Calculated properties

We ran r2SCAN meta-GGA on In2Ga2N3As (Cm) and found that its mean atomic volume is 16.0 Å^3/atom.

When TaPt2Cu (Pmmm) is calculated with DFT (PBEsol), the bulk modulus B0 is 255 GPa.

We ran r²SCAN+D3(BJ) on AgAuCl4 (C2/c) (+2% biaxial strain in the (001) plane, other dimensions held) and found that its mean nearest-neighbour (NN) spacing is 2.376 Å, its shortest Au–neighbor distance in the first coordination shell is 2.308 Å and its d_max from Au to its first coordination shell is 2.311 Å.

We ran HISS on TaNb3 (Cmcm) and found that its mean atomic volume is 17.9 Å^3/atom.

We ran DFT (PBEsol) on CaLu2Au3 (P4/mmm) (remark: without LO-TO splitting) and found that its highest-frequency Γ mode without LO–TO splitting is 184 cm^-1.

When rock salt NaBr (Fm-3m) (at 1.5 GPa) is calculated with GW (G0W0 from PBEsol), the calculated direct gap Eg,dir is 6.869 eV. Experiment gives NaBr (NaCl structure, Fm-3m) at ambient pressure a band gap of 7.5 eV (approximate value).

When Pb2CdS3 (Cmcm) is calculated with DFT-LDA, the ΔEf is -0.59 eV/atom.

We ran r²SCAN0 on MgGa2Se4 (Fd-3m) (on the lattice of MgSc2Se4) and found that its calculated direct gap Eg,dir is 2.231 eV. Measurements on unstrained MgGa2Se4 (defect chalcopyrite-like, tetragonal, I-4) find a band gap of 2.96 eV (powder, 300 K, UV-Vis-NIR diffuse reflectance).

When Zn2GeSe4 (I-42m) is calculated with DFT-LDA, the calculated E_gap is 1.41 eV.

We ran DFT-LDA on BiSbSTeSe (Cm) (remark: doubtful: it includes the strain energy of another functional's geometry) and found that its energy of mixing ΔE_mix (reference states: BiSbSTe2 and BiSbSSe2, both in space group C2/m) is 5.624 meV per atom.

When Sn2P2Te5 (P-3m1) is calculated with r²SCAN+rVV10+SOC, the ΔEf is 0.03 eV/atom.

We ran MACE-MPA-0+D3(BJ) (machine-learned potential) on ZnSbSe2S (P-1) and found that its mean atomic volume is 24.3 Å^3/atom.

When orthorhombic KCN (Pmmn) is calculated with DFT-LDA, the ΔEf is -0.26 eV/atom. Experimentally, KCN (Fm-3m) has a formation enthalpy of -113 kJ/mol, or -0.3904 eV/atom (298 K).

When TiAl2 (Cmmm) (-3% biaxial strain in the (100) plane) is calculated with DFT (PBEsol) (remark: without LO-TO splitting), the highest-frequency Γ mode without LO–TO splitting is 390 cm^-1.

We ran PET-OMat-S (machine-learned potential) on CeCuGe (P63/mmc) (+1.6% biaxial strain in the (0001) plane) and found that its E_strain is 3.755 meV per atom and its avg. in-plane stress (+ = tension) is 1.808 GPa.

When Cd7Sn3 (C2/m) is calculated with HSE06 hybrid DFT, the calculated E_gap is 0.00 eV.